| compound | symmetry | system | theory | remark | result | experimental value |
|---|---|---|---|---|---|---|
| antiperovskite Ba3SnO | - | - | rSCAN | - | formation energy -1.61 eV per atom | - |
| Zr2Ti2CN3 | R3m, no. 160 | uniaxial [0001] strain of -1.2% | revTPSS | - | mean density of states in a window of roughly ±0.2 eV centred on EF 0.348 states/eV per atom | - |
| silver tricyanomethanide (AgC4N3) | Ima2, no. 46 | biaxial ε∥ = -0.8%, (010) plane | rev-vdW-DF2 | - | volume 15.3 Å³/atom | - |
| Ga6NP5 | P3m1, no. 156 | biaxial ε∥ = -0.5%, (0001) plane | DFT (PBEsol) | - | volume 18.5 Å³/atom | - |
| V3MoGe8 | Immm, no. 71 | - | PET-OMat-S (machine-learned potential) | - | volume 15.0 Å³/atom | - |
| strontium copper tellurate (Sr2CuTeO6) | I4/m, no. 87 | - | r2SCAN+rVV10 | - | largest atomic spin magnetic moment 0.678 μ_B | ordered moment = 0.69 μB (for Cu, at 1.5 K, by neutron diffraction) |
| Ga6BP6Sb | R3m, no. 160 | - | DFT (r2SCAN) | - | volume 20.1 Å³/atom | - |
| ZnBi2Te | R3m, no. 160 | - | rev-vdW-DF2 | - | formation energy -0.10 eV per atom | - |
| RbLi2CrO4 | I-42m, no. 121 | AFM, alternating (101) planes | DFT (PBEsol) | - | volume 13.0 Å³/atom | - |
| Y2Zn2Cu | C2/m, no. 12 | - | DFT (PBEsol) | - | bulk modulus K 75 GPa | - |
| YTi2N3 | I4/mmm, no. 139 | biaxial ε∥ = +1%, (001) plane | DFT (r2SCAN) | doubtful: the average over energy may be far from the value at the Fermi level itself, and can even change the other way | mean density of states in a window of roughly ±0.2 eV centred on EF 0.410 states/eV per atom | - |
| Cs2CaPbBr6 | Fm-3m, no. 225 | - | DFT (PBEsol) | - | electron band mass 0.42 m_0 | - |